Formula  Space group  measured  Method  Formation energy [eV per atom]
K$_{2}$YbCdAs$_{2}$  P$\bar{4}$m2, tetragonal  -  r²SCAN+rVV10  -0.9
Ni$_{2}$CuAl  I4/mmm, tetragonal  Ni2CuAl (alloy, Pm-3m): formation enthalpy = -155.6 kJ/mol (high-temperature direct reaction calorimetry)  r2SCAN meta-GGA  -0.4
LiPd$_{2}$Pb  Fm$\bar{3}$m, cubic  -  r2SCAN meta-GGA  -0.4
PtZnGa2  Cmcm  -  r2SCAN meta-GGA  -0.4
BaCa$_{2}$PdO$_{5}$  Immm, orthorhombic  -  r2SCAN meta-GGA  -2.3
Cs$_{3}$LiHg$_{2}$F$_{9}$  P$\bar{3}$m1, trigonal  -  r2SCAN meta-GGA  -2.3
Mg2TaNbN4  P2/m  -  r2SCAN meta-GGA  -1.2
Ti$_{9}$O$_{2}$N$_{4}$  P$\bar{3}$c1, trigonal  -  r2SCAN meta-GGA  -1.8
K7O2Br3  I4/mmm  -  r²SCAN+rVV10  -1.6
CaNi$_{4}$Si$_{4}$  I4/m, tetragonal  -  r2SCAN meta-GGA  -0.5
CrPt$_{8}$Cu$_{2}$  C2/m, monoclinic  -  r2SCAN meta-GGA  -0.2
Ca$_{3}$Pt$_{9}$GeB$_{2}$  P$\bar{3}$m1, trigonal  -  r2SCAN meta-GGA  -0.7
PdCu$_{5}$Au$_{4}$  P4/mmm, tetragonal  -  r2SCAN meta-GGA  -0.1
TbDyAg$_{2}$Te$_{4}$  Cmm2, orthorhombic  -  r²SCAN+rVV10  -1.1
Th$_{4}$SeS$_{3}$  Cmmm, orthorhombic  -  r2SCAN meta-GGA  -2.0
SrCoGe$_{3}$  Cmmm, orthorhombic  -  r2SCAN meta-GGA  -0.3
In2GaBr3  Immm  -  r²SCAN+rVV10  -0.6
ScFe6In6  Immm  -  r2SCAN meta-GGA  0.0
ScNiRh$_{4}$In$_{2}$  P4/mmm, tetragonal  -  r2SCAN meta-GGA  -0.6
Cs$_{2}$KVF$_{6}$  R$\bar{3}$m, rhombohedral  -  r²SCAN+U  -3.2
ZrNbSi$_{2}$  Pmc2$_{1}$, orthorhombic  -  r2SCAN meta-GGA  -0.8
MgHfCuIn  P4mm  -  r2SCAN meta-GGA  -0.2
LiPu4O12  P-1  -  r²SCAN+U  -2.6
Cu3Nb(PO4)4  Pm  -  r2SCAN meta-GGA  -2.0
Hf$_{2}$InP  R$\bar{3}$m, rhombohedral  -  r2SCAN meta-GGA  -0.8
CaAg$_{4}$As$_{2}$  R$\bar{3}$m, rhombohedral  -  r2SCAN meta-GGA  -0.4
La2Pd4SnP3  P-4m2  -  r2SCAN meta-GGA  -1.0
Ca$_{11}$Pd$_{4}$Ag$_{9}$  Cmmm, orthorhombic  -  r2SCAN meta-GGA  -0.4
ThSe$_{4}$Br$_{6}$  P$\bar{1}$, triclinic  -  r²SCAN+rVV10  -0.9
IrAsSe  P2$_{1}$3, cubic  -  r2SCAN meta-GGA  -0.6
Cs$_{2}$CuI$_{2}$Cl$_{4}$  I4/mmm, tetragonal  -  r²SCAN+rVV10  -1.3
Na$_{2}$RaSnS$_{4}$  I$\bar{4}$2m, tetragonal  -  r²SCAN+rVV10  -1.4